Calculated properties

Q: What does rev-vdW-DF2 give for alpha-FeP4 in P21/c?
A: The enthalpy of formation is -0.43 eV per atom.

Task: estimate the G0W0 from r²SCAN, plus r²SCAN's shift by spin-orbit coupling result for rubidium lead chloride (RbPb2Cl5) in #14 (based on the r²SCAN-rVV10 crystal structure).
Answer: computed min. direct gap 5.11 eV
When it is measured, the band gap is 4.83 eV (monoclinic).

Task: estimate the rev-vdW-DF2 result for α-SrSiO3.
Answer: enthalpy of formation -3.16 eV per atom
As measured, it has a formation enthalpy of -1633.9 kJ/mol, or -3.3868 eV/atom (298 K).

Task: estimate the rev-vdW-DF2 result for B2 CuSc in #221.
Answer: average volume per atom 16.9 Å^3/atom
Measurements on it find a volume of 17.26 Å³/atom (diffraction).

Q: What does BEEF-vdW give for barium hydride (BaH2) in #62?
A: The enthalpy of formation is -0.55 eV per atom.
Experimentally, BaH2 (Pnma) has a formation enthalpy of -171.5 kJ/mol (orthorhombic, 298 K).

Q: What does vdW-DF3-opt2 give for tungsten boride (W5B21) in #176?
A: The shear modulus (isotropic average) is 242 GPa, the isotropic Young's modulus is 568 GPa and the orientation-averaged Poisson's ratio is 0.171.

Q: What does PBE0 give for delafossite GaCuO2?
A: The computed min. direct gap is 4.56 eV.
As measured, GaCuO2 (Pna21) has a band gap of 1.47 eV (powder, diffuse reflectance absorption edge).

Q: What does vdW-DF2 give for lithium calcium osmium oxide (LiCa3OsO6) in #167?
A: The site-resolved spin magnetic moment of Os is 1.32 Bohr magnetons.
When LiCa3OsO6 (R-3c) is measured, the ordered moment is 2.2 μB (for Os, neutron powder diffraction).